According to PET-OMat-S (machine-learned potential), L12 MnNi₃ has a volume of 11.2 Å³/atom. In the lab, it shows a volume of 11.60 Å³/atom (diffraction).
According to MS-PBEl, CaY2TiO6 (R3) has a volume of 13.5 Å³/atom.
At the rVV10 level, B₂Br₂O₃Sn (P31m, No. 157) shows a volume of 16.9 Å³/atom.
At the PBEsol level, Ca₂Hf₃Ir₄Zr (C222, No. 21) shows a volume of 21.6 Å³/atom.
According to MACE-MPA-0 (machine-learned potential), CuGa₂InLa (I4̄m2, No. 119) has a volume of 21.0 Å³/atom.
According to PBEsol, Cu₂LaNi₃ (P6/mmm, No. 191) (ε_biax = -2.4% in the (0001) plane) has a volume of 13.7 Å³/atom.
According to PBEsol, K₂Se₃Sn (P1̄, No. 2) (ε_biax = -1% in the (001) plane) has a volume of 32.4 Å³/atom.
At the LDA level, BiLaRb₂S₃Te (Pm, No. 6) shows a volume of 30.5 Å³/atom.